Calculated properties

vacancy-ordered double perovskite Cs2ZrBr6 by r2SCAN+D3(BJ) -> mean atomic volume 35.4 Å³ per atom
Fe2As (P4/nmm, No. 129) by N12 (remark: doubtful: it relaxed to a cell whose proportions differ from the given one's by over 8%) -> mean atomic volume 11.8 Å³ per atom; vs expt.: volume 13.10 Å³/atom (diffraction)
Pt4Si3Ge5 (P-43m) by optB88-vdW -> mean atomic volume 18.3 Å³ per atom
Sc2In2Al3N7 (R3m, No. 160) by r²SCAN -> mean atomic volume 10.4 Å³ per atom
B2 CoGa (Pm-3m) by PET-OMAD-S (machine-learned potential) -> mean atomic volume 11.5 Å³ per atom; vs expt.: volume 11.98 Å³/atom (diffraction)
ringwoodite (Mg2SiO4), ε_[111] = +3%, uniaxial by rigid-ion Morse (force field) -> mean atomic volume 9.8 Å³ per atom; vs expt.: unstrained Mg2SiO4 (Fd-3m): volume 9.36 Å³/atom (diffraction)
LuCo2 (I41/amd, No. 141) by GGA-PBEsol (remark: doubtful) -> mean atomic volume 14.0 Å³ per atom; vs expt.: LuCo2 (Fd-3m): volume 15.06 Å³/atom (diffraction)
BeZnSi2Sb2P2 (C2, No. 5) by HSE -> mean atomic volume 21.6 Å³ per atom
CaNiPN (P4/nmm, No. 129) by revTPSS -> mean atomic volume 13.4 Å³ per atom
Ge2Sn3 (R3m) by PET-MAD-S 1.6 (machine-learned potential) -> mean atomic volume 30.4 Å³ per atom
CdHgBi2As2 (Pm) by HSE -> mean atomic volume 27.5 Å³ per atom
TiNb2Ga (P4/mmm) by r²SCAN -> mean atomic volume 16.8 Å³ per atom